Calculated properties

When a Ta dopant on a Zn site in wurtzite zinc telluride (P6₃mc) (1 in 18) is calculated with HSE06 (remark: doubtful), the theoretical widest gap near the Fermi level is 0.898 eV. In the lab, ZnTe (P63mc) shows a band gap of 2.3 eV (nanostructure, micro-photoluminescence of single nanowires at room temperature).

When a Mg dopant on an Au site in Au₃NbTe₄ (P-43m) (1 in 12) is calculated with r2SCAN, the theoretical widest gap near the Fermi level is 0.809 eV and the theoretical gap between filled and empty levels is 0.000 eV.

When Ge substituting for As (next to 1 Al and 3 Ga) in GaAl5As3Sb3 (P3m1) (1 in 12) is calculated with HSE06, the theoretical widest gap near the Fermi level is 1.022 eV and the theoretical gap between filled and empty levels is 0.000 eV.

When a N dopant on an O site (site 2 of 2) in MgIn₂GeO₆ (R3) (1 in 24) is calculated with HISS, the theoretical widest gap near the Fermi level is 3.613 eV, the theoretical gap between filled and empty levels is 3.613 eV, the net spin moment of the cell is 1 μB and the largest spin moment on one atom is 0.704 μB.

We ran HSE06 on W substituting for Ge in ilmenite-type MgGeO3 (R-3) (1 in 8) and found that its theoretical widest gap near the Fermi level is 3.460 eV, its theoretical gap between filled and empty levels is 1.736 eV, its net spin moment of the cell is 2 μB and its largest spin moment on one atom is 1.536 μB. As measured, undoped MgGeO3 (Pbca) has an optical gap of 5.68 eV (polycrystal, 295 K, diffuse reflectance).

When P substituting for Te (site 3 of 3) in Sr2GeTe4 (Ama2) (1 in 16) is calculated with HSE06, the theoretical widest gap near the Fermi level is 0.781 eV and the theoretical gap between filled and empty levels is 0.000 eV.

We ran HSE06 on an Ag dopant on a Ca site in BaCa₂MgSi₂O₈ (P-3) (1 in 6) and found that its theoretical widest gap near the Fermi level is 4.871 eV, its theoretical gap between filled and empty levels is 1.028 eV, its net spin moment of the cell is 1 μB and its largest spin moment on one atom is 0.494 μB.

When a neutral Zr antisite on the Hf site (site 3 of 3) in ordered Hf₀.₇₅Zr₀.₂₅S₁.₅Se₀.₅ (P3m1) (36-atom cell) is calculated with DD-PBE0, the theoretical widest gap near the Fermi level is 1.127 eV and the theoretical gap between filled and empty levels is 1.127 eV.

When a neutral Cu vacancy in a sheet of CuAsO₂ (32-atom cell) is calculated with TM, the theoretical widest gap near the Fermi level is 2.299 eV and the theoretical gap between filled and empty levels is 0.000 eV.

We ran DD-r2SCANH on S substituting for O in RaB2SnO6 (R-3) (1 in 18) and found that its theoretical widest gap near the Fermi level is 6.246 eV and its theoretical gap between filled and empty levels is 6.246 eV.

We ran HSE06 on a Zn dopant on an In site in Fr₂AgInCl₆ (Fm-3m) (1 in 4) and found that its theoretical widest gap near the Fermi level is 2.419 eV and its theoretical gap between filled and empty levels is 0.000 eV.

We ran HSE06 on K2NaCoN6O12 (Fm-3) and found that its theoretical widest gap near the Fermi level is 4.423 eV and its theoretical gap between filled and empty levels is 4.423 eV.

We ran SCAN+rVV10 on a Cd dopant on a Cu site in LaCuS₂ (P2₁/c) (25% Cd) and found that its theoretical widest gap near the Fermi level is 0.680 eV and its theoretical gap between filled and empty levels is 0.000 eV.

We ran PBEsol+SOC on a Mn dopant on a Ti site in tetragonal strontium titanium oxide (I4/mcm) (1 in 8) and found that its theoretical widest gap near the Fermi level is 1.434 eV and its theoretical gap between filled and empty levels is 1.434 eV. When undoped SrTiO3 (perovskite, I4/mcm) is measured, the band gap is 3.26 eV (single crystal, 3 K, optical absorption).

We ran HSE06 on a neutral Se antisite on the Sn site in ordered Sn₀.₅Ge₀.₅Se₂ (Pc) (36-atom cell) and found that its theoretical widest gap near the Fermi level is 1.829 eV and its theoretical gap between filled and empty levels is 1.829 eV.

When a Sn dopant on a Sc site (site 1 of 2) in ScGaO₃ (R3) (1 in 8) is calculated with DD-RSH-CAM, the theoretical widest gap near the Fermi level is 3.637 eV, the theoretical gap between filled and empty levels is 2.227 eV, the net spin moment of the cell is 1 μB and the largest spin moment on one atom is 0.185 μB.

We ran r2SCAN on a neutral O vacancy (next to 3 Al and 1 Li) in spinel LiAl₅O₈ (56-atom cell) and found that its theoretical widest gap near the Fermi level is 4.295 eV and its theoretical gap between filled and empty levels is 4.295 eV.

When a N dopant on an O site in YAgPd₆O₈ (Pm-3) (1 in 16) is calculated with HSE06, the theoretical widest gap near the Fermi level is 0.497 eV, the theoretical gap between filled and empty levels is 0.497 eV and the largest spin moment on one atom is 0.536 μB.

When a Hf dopant on a Ti site (8-fold site) in Cs₄Ti₃S₁₄ (C2/c) (1 in 6) is calculated with HSE06, the theoretical widest gap near the Fermi level is 2.378 eV and the theoretical gap between filled and empty levels is 2.378 eV.

We ran PBEsol on Ga substituting for Cu in MgCu2SiS4 (Pmn21) (12.5% Ga) and found that its theoretical widest gap near the Fermi level is 1.436 eV and its theoretical gap between filled and empty levels is 1.436 eV. In the lab, undoped MgCu2SiS4 (Pmn21) shows a band gap of 3.2 eV (powder, UV/Vis/NIR diffuse reflectance).

When Al₆P₂As₃Sb (P3m1) is calculated with optB88-vdW, the theoretical widest gap near the Fermi level is 0.613 eV and the theoretical gap between filled and empty levels is 0.613 eV.

When a neutral Mo antisite on the Cl site (site 3 of 3) in MoS₂Cl₃ (P2₁/c) (24-atom cell) is calculated with HSE06+D3(BJ) (remark: doubtful: the run may have ended in a false, metastable or unconverged electronic or spin state), the theoretical widest gap near the Fermi level is 0.341 eV, the theoretical gap between filled and empty levels is 0.000 eV, the net spin moment of the cell is 0.000 μB and the largest spin moment on one atom is 1.430 μB.

We ran HSE06 on a neutral Al vacancy (site 1 of 2) in ordered In₀.₃₇₅Ga₀.₃₇₅Al₀.₂₅P (Pmm2) (64-atom cell) and found that its theoretical widest gap near the Fermi level is 1.696 eV and its theoretical gap between filled and empty levels is 0.000 eV.

We ran MS0 on MgPb₃S₃Se (R3m) and found that its theoretical widest gap near the Fermi level is 0.518 eV and its theoretical gap between filled and empty levels is 0.518 eV.